First-principles data

| compound | symmetry | method | result | experimental value |
|---|---|---|---|---|
| AgNbO3 | Pm-3m | PBEsol | mean atomic volume 12 Å³ per atom | AgNbO3 (Pbcm): volume = 12.15 Å³/atom (292 K, diffraction) |
| Fe2Pd intermetallic | I4/mmm, tetragonal | MACE-MPA-0 (machine-learned potential) | stiffness matrix element C44 76.58 GPa; Poisson's ratio (Hill) 0.343; isotropic aggregate VP 4.846 km s⁻¹; aggregate shear-wave velocity VS 2.372 km s⁻¹; θD^el 333.6 K | - |